compound, symmetry, functional, static relative permittivity, expt.
6H-perovskite ZnBa3Sb2O9, -, r²SCAN+rVV10, 18.4, "static permittivity = 13 (ceramic, at 7.7 GHz)"
1:2 ordered perovskite Nb2MgBa3O9, -, BLYP, 74.6, "static permittivity = 32 (perovskite, ceramic, 2 mol% Mn added, at 9.9 GHz)"
monoclinic LaPO4, "P21/c, monoclinic", r²SCAN+D3, 11.8, "static permittivity = 10.4 (polycrystal, microwave resonance)"
cubic LiH, "Fm-3m, cubic", r²SCAN, 12.8, "static permittivity = 13.2 (298 K, 6Li isotope)"
tetragonal WPbO4, -, HSEsol, 24.4, "static permittivity = 21.4 (ceramic, microwave frequency)"
cubic MgO, "Fm-3m, cubic", BLYP, 12.0, static permittivity = 9.6 (298 K)
BiMnO3, C2/c, PBE+U, 42.3, "static permittivity = 18.5 (monoclinic distorted perovskite, single crystal, 300 K, infrared reflectivity)"
stibnite-type Bi2S3, -, PBE, 62.7, static permittivity = 100 (single crystal)
Ca2Mg5Si8O22(OH)2, C2/m, PBEsol, 7.0, static permittivity = 7.6 (tremolite)
scheelite GdLiF4, -, "r²SCAN, with HSE06's ε∞", 8.0, -
BaFeF4, Cmc21, PBE+U, 12.7, -
rocksalt AgBr, "Fm-3m, cubic", r²SCAN, 12.2, static permittivity = 12.4 (bromirite)